Simulation summary

crystal	space group	case	method	remark	calculated E_g [eV]	expt.
ZnSnO2	P4mm	on the lattice of CdSnO2	HSE06@PBE	-	2.22	-
InP	R-3m	-	RPBE+D3	-	0.64	InP (zinc blende, F-43m): band gap = 1.34 eV (300 K)
Si7C4Ge3	R3m	-	GFN1-xTB (tight binding)	-	0.00	-
copper indium gallium oxide Cu2InGaO4	P2/m, #10	-	GW (G0W0 from PBEsol)	-	1.86	-
lanthanum scandium oxide (LaScO3)	P3m1, #156	-	GW (G0W0 from PBE)	doubtful: the step to a band edge, which was taken from another method's bands, may not hold here	5.40	LaScO3 (Pnma): band gap = 6.0 eV (onset of optical conductivity)
Ru4Co3Ni intermetallic	P4/mmm, #123	-	LAK	-	0.00	-
ordered Hf0.75Zr0.25O2	P1, #1	(001) biaxial strain, ε = +1.5%	GW (G0W0 from PBE)	-	5.60	-
ordered Hf0.8Ti0.2C	Immm, #71	(100) biaxial strain, ε = -0.8%	GGA-PBEsol	-	0.00	-